DFT results

formula & symmetry & case & functional & remark & result & observed \\
\hline
BaSi2O2N2 & Pbcn & - & an estimate of Ce³⁺'s light (PBEsol ΔSCF and a learned potential's force constants, scaled to measurement) & - & estimated E$_{em}$ (Ce³⁺, 5d→4f) 3.23 eV & - \\
CaTmIn$_{6}$(001) surface & P4/mmm & - & DFT-r2SCAN & - & r2SCAN E$_{ads}$(H$_{2}$, molecular) -0.09 eV & - \\
wurtzite cadmium sulfide & P6$_{3}$mc & - & r2SCAN+rVV10 & - & density 4.79 g/cc; E$_{compound}$ − E$_{competing}$ phases -396 meV per atom; cohesive energy 2.98 eV per atom & density 4.82 g/cm³ (greenockite, hexagonal), cohesive energy 2.84 eV per atom (heats of formation) \\
HoRh$_{3}$As$_{2}$ & C2/m & - & DFT-r2SCAN & - & shear elastic modulus 67 GPa; Young's modulus of elasticity 179 GPa & - \\
MgPtIn(210) surface & Pnma & - & r2SCAN+rVV10 & perhaps lowered by a distortion & γ$_{surf}$ 1.11 J/m2 & - \\
Li$_{2}$MgGeTe$_{4}$ & I$\bar{4}$ & - & r2SCAN+rVV10 & - & atomic volume 31.0 Å³ per atom & - \\
Fe2P-type palladium silicide & - & - & DFT-r2SCAN & - & net spin moment 0.00 μB/atom & - \\
Mg26ZnSe27 & Fm-3m & - & B3LYP & - & density 4.13 g/cc; E$_{compound}$ − E$_{competing}$ phases 139 meV per atom & - \\
Y$_{2}$HfN$_{3}$ & Immm & fluorine interstitial defect (F$_\text{i}$) & DFT-r2SCAN & - & binding energy of an extra fluorine atom to the host lattice 2.21 eV; ΔV$_{rel}$(F_i) 13.0 Å^3; net cell magnetic moment change ΔM for one added F atom 0.00 μ_B & - \\
La2FeSn4 & Amm2 & (001) surface & RPBE & - & DFT-RPBE adsorption energy E$_{ads}$ of N -0.34 eV & - \\
thulium disilicate & C2/m & - & DFT-r2SCAN & - & density 6.08 g/cc; E$_{compound}$ − E$_{competing}$ phases -26 meV per atom & density 5.91 g/cm³ (type C (monoclinic), powder, X-ray density) \\
Sr$_{3}$Ir$_{2}$O$_{7}$(100) surface & P2/c & - & DFT-r2SCAN & - & energy of adsorption E$_{ad}$ of H bound to an anion 0.08 eV & - \\
Ba6La2Fe4O15 & Cc & - & DFT-r2SCAN & - & shear elastic modulus 41 GPa; Young's modulus of elasticity 107 GPa & - \\
Mn$_{2}$Co$_{2}$GaGe(102) surface & Pmc2$_{1}$ & - & DFT-r2SCAN & - & γ$_{surf}$ 1.48 J/m2 & - \\
Zn$_{2}$Fe$_{3}$CrO$_{8}$(02$\bar{2}$1) surface & R$\bar{3}$m & - & r2SCAN+U & - & γ$_{surf}$ 1.64 J/m2 & - \\
Ba$_{2}$SnS$_{4}$ & P2$_{1}$/c & - & r2SCAN+U ΔSCF, scaled to measurement & - & est. first 4f-to-5d transition energy of Ce(III) in absorption 2.87 eV & - \\
Au2PbSb & P-6m2 & - & DFT-r2SCAN & - & net spin moment 0.00 μB/atom & - \\
silver copper sulfide & Cmcm & - & DFT-HSE06 & - & net spin moment 0.00 μB/atom & - \\
Ag$_{7}$Sn$_{3}$ & C2/m & - & r2SCAN+rVV10 & - & density 9.70 g/cc; E$_{compound}$ − E$_{competing}$ phases 49 meV per atom; cohesive energy 3.21 eV per atom; Fermi-level density of states 0.29 per eV per atom & - \\
Hf$_{7}$WO$_{16}$ & Fm$\bar{3}$m & - & DFT-r2SCAN & - & formation enthalpy -3.47 eV per atom & - \\
Cu$_{2}$ZnSiTe$_{2}$Se$_{2}$ & C2 & silver on the zinc site (Ag$_\text{Zn}$) & the study of a defect (r2SCAN, against HSE06's band edges) & - & energy of formation of the defect with the Fermi energy at the gap centre, in the growth limit that favours it -0.14 eV & - \\
ErFe2Si2(116) & I4/mmm & - & DFT-r2SCAN & - & workfunction 4.09 eV & - \\
Te$_{5}$O$_{4}$F$_{22}$(101) surface & I4$_{1}$/a & - & r2SCAN+rVV10 & - & γ$_{surf}$ 0.11 J/m2 & - \\
Cu$_{16}$Mg$_{7}$TiSn$_{8}$Te$_{32}$ & I$\bar{4}$2m & - & r2SCAN+rVV10 & - & bulk elastic modulus 50 GPa & - \\